DFT results

A 2D slab of molybdenum sulfide (MoS2) was studied in LDA, where its electron affinity equals 4.36 eV. Within PBE, Ruddlesden–Popper Li2SrTa2O7 [I4/mmm] is found to have a mean atomic volume of 12.2 A^3/atom. Measurements on it find a volume of 11.83 Å³/atom (diffraction). A sheet of Zn2PI (two layers, turned 180°, I over P) was studied in PBE+D3(BJ) (remark: doubtful), where its electron affinity equals 3.68 eV. Within HSE06@PBE, a 2D slab of indium selenide (InSe) (two layers, turned 180°, Se over In) is found to have an electron affinity of 4.37 eV. A 2D slab of ZrSSe (two layers, turned 180°, Se over Zr) was studied in PBE (remark: doubtful), where its electron affinity equals 5.32 eV. SrCaScReO6 [F-43m] (1 + 1 superlattice) was studied in AM05 (remark: doubtful), where its total magnetic moment per atom equals 0.00 μ_B/atom. Within PBEsol, ordered MgSn0.5Ge0.5O3 [Cm] (1 + 1 superlattice) is found to have an average distance from Ge to its 4 nearest neighbors of 1.801 angstrom and an average distance from Sn to its 4 nearest neighbors of 2.056 angstrom. A 2D slab of GeC (two layers, parallel, C over C) was studied in PBEsol, where its theoretical band gap E_g equals 1.34 eV. L12 Ni3Ge [Pm-3m] was studied in PBE, where its theoretical band gap E_g equals 0.00 eV. La3Sc [Imm2] was studied in r2SCAN, where its formation enthalpy equals 0.06 eV atom⁻¹. Within PBEsol, Al3PSbAs [Pmm2] (1 + 1 superlattice) is found to have a B_0 of 69 GPa. Mg3AsP [P-3m1] (2 + 2 superlattice) was studied in MACE-MPA-0 (machine-learned potential), where its B_0 equals 59 GPa. Within PBE, titanium chromium nitride (TiCrN2) [P4/mmm] (3 + 3 superlattice) (remark: not the ground state; doubtful: it includes the strain energy of another functional's geometry) is found to have a formation enthalpy of -1.03 eV atom⁻¹. HfTiSi2O8 [Cmmm] (1 + 1 superlattice) was studied in PBEsol, where its hole eff. mass (directional harmonic avg.) equals 1.720 m_0. Fe2PdNi intermetallic [P4/mmm] was studied in PBEsol, where its density of states within about 0.4 eV of the Fermi energy equals 0.720 states/eV per atom, its electron spin polarization in an energy window around E_F equals -47.33 % and its highest spin magnetic moment among all atomic sites equals 2.800 Bohr magnetons. ordered MgS0.5Te0.25Se0.25 [R3m] (1 + 1 superlattice) was studied in MS2, where its hole eff. mass (directional harmonic avg.) equals 0.503 m_0. A 2D slab of magnesium chloride (MgCl2) (two layers, parallel, Cl over Mg) was studied in r²SCAN+D4, where its theoretical smallest valence-to-conduction band gap at the same k-point equals 6.837 eV. Mg2CdAsP [P-4m2] (4 + 4 superlattice) was studied in PBEsol, where its mean atomic volume equals 20.3 A^3/atom. Within PBE, chromium molybdenum nitride (CrMoN2) [P63/mmc] (remark: doubtful: it includes the strain energy of another functional's geometry) is found to have a formation enthalpy of -0.42 eV atom⁻¹. Within LDA, NbWSe2S2 [P-6m2] (4 + 4 superlattice) is found to have a density of states within about 0.4 eV of the Fermi energy of 0.394 states/eV per atom. MgSiS3 [Cc] was studied in PBEsol, where its theoretical band gap E_g equals 2.65 eV. Within LDA, Y2MnNiO6 [P-3m1] (2 + 2 superlattice) is found to have a formation enthalpy of -2.67 eV atom⁻¹. MgGeAsP [I212121] (1 + 1 superlattice) was studied in r2SCAN, where its calculated density equals 3.621 g/cc, its mean distance to the closest neighbouring atom equals 2.416 angstrom, its cell length a equals 5.811 angstrom, its b-axis length equals 5.892 angstrom, its lattice parameter c equals 10.87 angstrom and its average distance from As to its 4 nearest neighbors equals 2.511 angstrom. A 2D slab of ordered InSe0.5S0.5 (two layers, turned 180°, Se over In) was studied in HSE06@PBE (remark: doubtful), where its ionization energy equals 6.48 eV. ordered W0.5Mo0.5SeS [P-6m2] (2 + 2 superlattice) was studied in LDA, where its conduction-band effective mass equals 0.64 m_0. ordered In0.25Ga0.5Al0.25As0.5P0.5 [Pm] (1 + 1 superlattice) was studied in PBEsol, where its calculated density equals 4.504 g/cc, its mean distance to the closest neighbouring atom equals 2.423 angstrom, its cell length a equals 6.923 angstrom, its b-axis length equals 4.000 angstrom, its lattice parameter c equals 6.957 angstrom and its β angle of the conventional unit cell equals 109.3 °. ordered ZnTe0.25S0.25Se0.5 [P3m1] (2 + 2 superlattice) was studied in PBE+D3, where its formation enthalpy equals -0.67 eV atom⁻¹. Within r²SCAN+rVV10, a sheet of FeBr2 (two layers, parallel, Br over a deeper Br) is found to have a work function of 5.26 eV. Within PBEsol, ordered Hf0.5Zr0.5N [C2/m] is found to have a formation enthalpy of -1.97 eV atom⁻¹. Within LDA, a sheet of InGaSSe (remark: doubtful) is found to have an electron affinity of 4.76 eV. Within LDA, a 2D slab of ordered GaSe0.5S0.5 is found to have a formation enthalpy of -0.60 eV atom⁻¹. InGaNAs [Pmm2] was studied in PBE, where its density of states within about 0.4 eV of the Fermi energy equals 0.220 states/eV per atom.